Computed values

When a Ga atom (bonded to 5 O at 1.83 to 2.16 Å) in Ga2O3 (amorphous) (undefected host, quenched structure no. 4) is calculated with r2SCAN meta-GGA (remark: such values missed their lab check; a learned potential made the glass), the NQCC C_Q for Ga-71 is -20.7 MHz and the EFG asymmetry parameter η is 0.83.
We ran HSE06 on r²SCAN geometries on an In atom (neighbours O at 2.11, 2.12, 2.13 and 2.27 Å; nearest metal Zn at 3.04 Å; 2.05 Å from the defect) with the most spin in its sphere at an O vacancy (charge +1; the missing O was bonded to 1 In and 3 Zn; nearest metals Zn at 2.0 Å, In at 2.1 Å, Zn at 2.2 Å, Zn at 2.5 Å and Zn at 3.4 Å) in InGaZnO4 (amorphous) (remark: a learned potential made the glass; it may ionize in a larger cell; this form is never the stable one in HSE06) and found that its s-channel spin population in the atom's projector augmented-wave sphere is 0.107 electrons, its p-electron spin moment of the atom within its PAW sphere is 0.052 electrons and its d contribution to the atomic spin moment inside the PAW sphere is 0.008 electrons.
When gas-phase elimination of an atomic bromine anion from SbO2Br⁻ to leave SbO2 is calculated with ωB97M-V//ωB97X-D3(BJ) (remark: not checked against measurements), the dissociation energy at 0 K is 2.10 eV.
When an O atom (bonded to 1 In and 2 Zn; 2.82 Å from the defect) at interstitial H (charge -1; as H on metal; nearest metals Zn at 1.6 Å, Zn at 1.7 Å, Ga at 2.3 Å, Zn at 2.8 Å and In at 3.1 Å) in amorphous In-Ga-Zn oxide (In:Ga:Zn = 1:3:6) is calculated with LAK on r²SCAN geometries (remark: such values missed their lab check; a learned potential made the glass; usually not the lowest form at this charge), the ¹⁷O quadrupolar coupling constant C_Q is 3.78 MHz.
We ran rev-vdW-DF2 on the reaction Rh(C2H4)2Cp(g) + 9 NH3(g) → Rh(s) + 9 HCN(g) + 31/2 H2(g) (remark: this method missed its lab check, putting depositions too far uphill) and found that its reaction energy from total electronic energies is 18.50 eV, its free energy of reaction, ΔG_r, at 200 °C and a partial pressure of 1 bar for each gas is 5.86 eV, its free energy of reaction, ΔG_r, at 300 °C and a partial pressure of 1 bar for each gas is 3.95 eV and its free energy of reaction, ΔG_r, at 400 °C and a partial pressure of 1 bar for each gas is 2.00 eV.
We ran PBE0-D3(BJ) on the gas-phase reaction TiI(OMe)3 → TiI(OMe)2 + OMe (remark: not checked against measurements) and found that its bond dissociation enthalpy at 298 K is 372.3 kJ/mol and its ΔS_rxn at 298 K and 1 bar is 177 J/(mol K).
When CrB-type ZrAl (space group Cmcm) is calculated with r²SCAN+rVV10//rev-vdW-DF2, the E_f is -0.53 eV atom⁻¹. Experimentally, it has a formation enthalpy of -106 kJ/mol (Knudsen effusion).
We ran r²SCAN+rVV10 with HSE06 band edges + a polaron self-interaction correction on Cu on Cd's site in wurtzite CdS (space group P63mc) (remark: this method missed its lab check on levels) and found that its zero-phonon energy for electron capture at a centre of charge 0 is 0.80 eV, its d_FC (electron capture, initial charge state 0) is 0.19 eV, its mean phonon energy E_ph for capture of an electron by the 0 charge state is 22 meV, its lower bound on the Huang–Rhys factor S for electron capture in charge state 0 is 8.8, its classical electron capture barrier for charge state 0 is 0.49 eV and its PL band width W(300 K) for electron capture by the 0 state is 0.24 eV.
When the aqueous conversion of [Si(C3H2O4)2(OH)(H2O)]⁻ (octahedral, singlet, ligand bound by 4 carboxyl O) to [Si(C3H2O4)2(OH)]⁻ (trigonal bipyramidal, singlet, ligand bound by 4 carboxyl O) (balanced by liquid water; ligand, in any protonation state: malonate) is calculated with PBE0-D3(BJ)/SMD//B3LYP-D4 with no outer waters (remark: not checked against measurements), the standard-state Gibbs free energy change (25 °C) is -14.0 kJ/mol.
When the extrinsic stacking fault on (111) in cubic carborundum (SiC) (space group F-43m) (image separation of 48 Å) is calculated with r2SCAN meta-GGA (remark: not checked against measurements), the theoretical band gap of the perfect crystal is 1.723 eV.
We ran rev-vdW-DF2//r²SCAN+rVV10 on the reaction H* + H* → H2(g) (recombinative desorption) with one atom from each of two neighbouring top atoms that aren't dimerised (GeH-H and GeH-H) on hydrogen-terminated Ge(001)-2×1 surface, in-plane strain +1.5% (positive = tensile) (A = 2.64 nm² per surface cell) (remark: r2SCAN+rVV10 missed its lab check on barriers; a lower path may exist) and found that its barrier height is 1.80 eV and its E_b,rev referenced to the adsorbed products is 1.93 eV.
We ran r²SCAN-D4//ωB97X-D3(BJ) on the appearance of Cl⁺ from gaseous AlCl(NCO) under electron impact (co-products: Al(NCO) + 2 e⁻) (remark: not checked against measurements) and found that its thermodynamic threshold energy at 0 K is 16.42 eV.